When Ba2SbVO6 (Pm, monoclinic) is calculated with HSEsol, the largest spin moment on one atom is 0.509 μB. We ran DFT-PBE on N on the O site (N_O) (site 3 of 3) in ditantalum pentoxide (Cmmm, orthorhombic) (20% N doping) (remark: doubtful) and found that its largest spin moment on one atom is 0.505 μB. Experimentally, MgFe2O4 (spinel, Fd-3m) has an ordered moment of 3.89 μB (for Fe, Fe3+ on tetrahedral A site, 14 mol% Mg on A sites, neutron diffraction). We ran vdW-DF-cx on MgFe2O4 (I41/amd) and found that its largest spin moment on one atom is 3.680 μB. When As on the Te site (As_Te) in a sheet of molybdenum(IV) telluride (12.5% As doping) is calculated with DFT-r2SCAN, the largest spin moment on one atom is 0.249 μB. When MoPO5 (P4/n, tetragonal) is calculated with revPBE, the largest spin moment on one atom is 0.798 μB. When the (110) surface of InTiF4 (P-43m) (7.2 Å film) is calculated with DFT-r2SCAN, the largest spin moment on one atom is 0.910 μB. In the lab, NiCO3 (R-3c) shows an ordered moment of 1.9 μB (for Ni, at 4.5 K, by neutron diffraction, on a powder). We ran DFT-r2SCAN on calcite-type nickelous carbonate and found that its largest spin moment on one atom is 1.681 μB. As measured, MnO (R-3m) has an ordered moment of 4.7 μB (NaCl type, rhombohedrally distorted, for Mn). When MnO (R-3m) is calculated with DFT-PBE, the largest spin moment on one atom is 4.650 μB. When a sheet of NiTiO2Br2 (Pmm2) (1 layer) is calculated with rev-vdW-DF2, the largest spin moment on one atom is 1.421 μB. When the (001) surface of Mg2MnB6 (C2/m) (12.4 Å film) is calculated with DFT-PBE (remark: doubtful: the result may have an error that comes from the set-up or the analysis), the largest spin moment on one atom is 2.529 μB. When a neutral As-on-Al antisite (As_Al) in Ga5AlAs6 (R3, rhombohedral) (48-site supercell) is calculated with DFT (LDA), the largest spin moment on one atom is 0.000 μB. We ran DFT-r2SCAN on huntite-type YFe3B4O12 (R32, rhombohedral) (remark: not the ground state) and found that its largest spin moment on one atom is 4.198 μB.